magnesium zinc oxide (MgZnO2) (Pmn21, no. 31), ε_biax = +0.8% in the (001) plane; GGA-PBE; static dielectric constant: 7.9
CuAu-type InGaP2; GGA-PBE (remark: doubtful); static dielectric constant: 14.6
vacancy-ordered double perovskite Rb2SnCl6 (Fm-3m), +3% uniaxial strain along [110]; GGA-PBEsol; static dielectric constant: 8.4
magnesium bromide (MgBr2) (P-3m1, no. 164), cell parameters taken from MgCl2; PBE+D3(BJ); static dielectric constant: 6.1
tetragonal BaO2; GGA-PBE; static dielectric constant: 18.4; vs measured: static permittivity = 10.7 (298 K, at 2 MHz)
wurtzite BP, at p = 5 GPa; GGA-PBEsol; static dielectric constant: 9.4; vs measured: BP (phase not stated) at ambient pressure: static permittivity = 11 (zero frequency)
LiHS (Pmc21, no. 26); GGA-PBEsol; static dielectric constant: 5.3
magnesium zinc tungsten oxide (MgZnW2O8) (P2, no. 3); GGA-PBE; static dielectric constant: 17.1
BSb (F-43m); GGA-PBEsol; static dielectric constant: 11.9
barium oxide (BaO) (P4/nmm, no. 129); GGA-PBE; static dielectric constant: 17.3; vs measured: BaO (Fm-3m): static permittivity = 34 (dielectric measurement up to radio frequencies)
GeSi5N8 (R-3m, no. 166); r²SCAN; static dielectric constant: 12.7
zinc tin oxide (ZnSnO3) (R3c, no. 161), ε_biax = +2% in the (0001) plane; GGA-PBE (remark: doubtful); static dielectric constant: 20.4
Ga3Al2As4P (R3m); GGA-PBE (remark: doubtful); static dielectric constant: 13.9
Li3PO4 (Pmn21, no. 31), cell parameters taken from Li3VO4; r²SCAN; static dielectric constant: 6.4
TiSiO4 (Cmmm, no. 65); GGA-PBEsol (remark: doubtful); static dielectric constant: 105.0; vs measured: Ti0.5Si0.5O2 (alloy): static permittivity = 23 (sol-gel film calcined at 600 C, 0.5 kHz to 13 MHz, approximate)
t-ZrO2, at p = 6 GPa; GGA-PBEsol; static dielectric constant: 36.9; vs measured: ZrO2 (tetragonal, P42/nmc) at ambient pressure: static permittivity = 26 (ceramic, 298 K, at 100 kHz)
quartz (SiO2) (P3221, no. 154), -1.2% axial strain in the [0001] direction; GGA-PBEsol; static dielectric constant: 4.7; vs measured: unstrained SiO2 (quartz, P3121): static permittivity = 4.5 (approximate)
2H-PbI2 (P-3m1), -1.5% biaxial strain in the (0001) plane; PBE+D3(BJ); static dielectric constant: 15.6; vs measured: unstrained PbI2 (P-3m1): static permittivity = 20.8
indium gallium aluminum nitride (InGa3Al2N6) (P-4m2, no. 115), ε_biax = +3% in the (001) plane; GGA-PBE; static dielectric constant: 11.4
NaNO3 (R32), +2.25% shear strain between [1-100] and [0001]; GGA-PBE; static dielectric constant: 6.4; vs measured: unstrained NaNO3 (R-3c): static permittivity = 5.18 (static or low frequency)
Lu2Si2O7 (C2/m, no. 12), +1.2% axial strain in the [100] direction; GGA-PBEsol; static dielectric constant: 9.0
niobium oxide (Nb2O5) (Pbam, no. 55), +0.5% axial strain in the [010] direction; r²SCAN; static dielectric constant: 19.6; vs measured: unstrained Nb2O5 (amorphous): static permittivity = 41.4 (ac value)
TlCl (Cmcm); GGA-PBEsol; static dielectric constant: 22.7; vs measured: TlCl (Pm-3m): static permittivity = 32.3
γ-SnF2 (P41212); GGA-PBEsol; static dielectric constant: 17.4
cesium tin sulfide (Cs4SnS4) (P-43m, no. 215); GGA-PBEsol; static dielectric constant: 8.9
natroxalate (NaCO2), +1% axial strain in the [010] direction; GGA-PBEsol; static dielectric constant: 5.8
scandium indium nitride (ScInN2) (Imma, no. 74); GGA-PBEsol (remark: doubtful); static dielectric constant: 51.4
cubic BaZrO3 (Pm-3m), started as Amm2; r²SCAN; static dielectric constant: 53.8; vs measured: static permittivity = 43 (ceramic, at 1 MHz)
titanium oxide (TiO2) (Fd-3m, no. 227); GGA-PBEsol; static dielectric constant: 7.1; vs measured: TiO2 (phase not stated): static permittivity = 100 (same at 1 MHz)
hexagonal La2O3, ε_biax = +2.25% in the (0001) plane; GGA-PBEsol; static dielectric constant: 29.8; vs measured: unstrained La2O3 (hexagonal, P-3m1): static permittivity = 30
tetragonal SrSnO3 (I4/mcm); GGA-PBE; static dielectric constant: 21.7; vs measured: SrSnO3 (perovskite, Pnma): static permittivity = 18 (ceramic, 293 K, at 1 MHz)
LiNbO2 (P63/mmc), -1% biaxial strain in the (11-20) plane; GGA-PBEsol; static dielectric constant: 14.0